Simulation summary

r2SCAN, of the electrons alone, at long wavelengths predicts that tetragonal TlInSe2 (I4/mcm) has a birefringence of 0.151 and a refractive index n of 2.903. In the lab, it shows a refractive index of 2.99 (at 1150 nm, in the basal plane, Sellmeier fit to earlier ellipsometry data).

r2SCAN, of the electrons alone, at long wavelengths predicts that InGa3O6 (Cm) has a birefringence of 0.055 and a refractive index n of 1.970.

r2SCANh, of the electrons alone, at long wavelengths predicts that cubic Lu$_{2}$Pt$_{2}$O$_{7}$ (Fd$\bar{3}$m) has a birefringence of 0.000 and a refractive index n of 2.432.

r2SCAN, of the electrons alone, at long wavelengths gives trigonal barium copper tin sulfide (BaCu$_{2}$SnS$_{4}$) (P3$_{1}$21) a birefringence of 0.066 and a refractive index n of 2.798.

PBE0, of the electrons alone, at long wavelengths predicts that dysprosium orthoaluminate perovskite has a birefringence of 0.028 and a refractive index n of 1.929.

PBE0, of the electrons alone, at long wavelengths predicts that cubic dysprosium(III) oxide (Dy$_{2}$O$_{3}$) (Ia$\bar{3}$) has a birefringence of 0.000 and a refractive index n of 1.892. In experiments on Dy2O3 (Ia-3), the refractive index is 1.9757 (cubic, single crystal, at 589 nm, 298 K).

r2SCAN, of the electrons alone, at long wavelengths predicts that monoclinic In$_{10}$SnS$_{14}$ (Pm) has a birefringence of 0.038 and a refractive index n of 2.774.

r2SCAN0, of the electrons alone, at long wavelengths predicts that PbSiO3 (P2/c) has a birefringence of 0.015 and a refractive index n of 1.843. Measurements on it find a size of the birefringence of 0.021 (alamosite, single crystal, at 589 nm) and a refractive index of 1.968 (alamosite, at 589 nm, greatest principal value).

r2SCANh, of the electrons alone, at long wavelengths gives tetragonal MgCdZn$_{2}$S$_{4}$ (I$\bar{4}$2m) a birefringence of 0.003 and a refractive index n of 2.184.

HSE06, of the electrons alone, at long wavelengths predicts that strontium pyroantimonate weberite has a birefringence of 0.014 and a refractive index n of 1.874.

r2SCANh, of the electrons alone, at long wavelengths predicts that rhombohedral KLuO$_{2}$ (R$\bar{3}$m) has a birefringence of 0.129 and a refractive index n of 1.815.

HSE06, of the electrons alone, at long wavelengths predicts that triclinic CaNbO$_{4}$ (P$\bar{1}$) has a birefringence of 0.201 and a refractive index n of 1.870.

HSE06, on the structure from r2SCAN+U, of the electrons alone, at long wavelengths gives NaTiF4 (Pbcn) a birefringence of 0.011 and a refractive index n of 1.443.

r2SCAN, of the electrons alone, at long wavelengths gives ScGaO3 (P63cm) a birefringence of 0.016 and a refractive index n of 2.041.

HSE06, on the structure from r2SCAN+U, of the electrons alone, at long wavelengths gives triclinic Fe$_{6}$Ti$_{4}$O$_{15}$ (P$\bar{1}$) a birefringence of 0.354 and a refractive index n of 2.456.

B3LYP, of the electrons alone, at long wavelengths gives orthorhombic Si$_{2}$Se (Cmcm) a birefringence of 0.916 and a refractive index n of 2.140.